compound; symmetry; system; expt.; functional; remark; result
westerveldite (iron arsenide); -; (011) surface plane; -; r2SCAN meta-GGA; -; work function 4.91 eV
SrHfO₃ (strontium hafnate); Cmcm; (001) surface plane; -; r2SCAN+rVV10; "from the mean of two faces 1.6 eV apart; the crystal distorts in a learned potential"; "semilocal electron affinity 0.61 eV; semilocal ionisation energy 5.21 eV"
Zr₂BN; R-3m; -; -; r2SCAN meta-GGA; -; volume 13.3 Å³/atom
Sr2In3Al; P3m1; neutral In vacancy; -; r2SCAN meta-GGA; -; change of the net moment by a vacancy 0.00 μB
(411)-oriented Zr₄TaAl₃ surface; I4/mcm; -; -; r2SCAN meta-GGA; on (411), next to Ta; "barrier to splitting adsorbed H2 in r2SCAN 0.04 eV; transition-state energy for splitting H2 in r2SCAN -0.53 eV"
ordered Cd₀.₅Zn₀.₅SiP₂; I-4; Sn substitutional on P; -; the study of a defect (r2SCAN, against HSE06's band edges); -; defect's formation energy in mid-gap, under the growth that favours it 1.76 eV
(10-11)-oriented NaLiBi surface; P-62m; -; -; r2SCAN+rVV10; -; surface energy 0.46 J/m2
ordered Ba₀.₂₅Sr₀.₇₅TiO₃; P4/mmm; -; Ba0.25Sr0.75TiO3 (alloy, Pm-3m): band gap 3.4 eV (film, UV-vis spectrophotometry); r2SCAN meta-GGA; -; theoretical band gap 2.21 eV
(115)-oriented Cu₁₅ZnAl₄ surface; P4/mmm; -; -; r2SCAN meta-GGA; -; work function 4.87 eV
ordered Hg₀.₇₅Cd₀.₂₅Te; P-43m; -; -; the RPA on formation and cohesion (on r2SCAN's orbitals); -; "formation energy by the RPA -0.25 eV per atom; cohesive energy by the RPA 1.63 eV per atom"
Ti3SiC2; P63/mmc; neutral Si vacancy, Si-rich; -; r2SCAN meta-GGA; -; formation energy 2.00 eV
ordered Mg₀.₅Zn₀.₅SiAs₂; I-4; Tl substitutional on Mg; -; r2SCAN, against HSE06's band edges; -; "defect's donor level, below the conduction-band bottom 0.11 eV; defect's deepest level, from the nearer band edge 0.11 eV"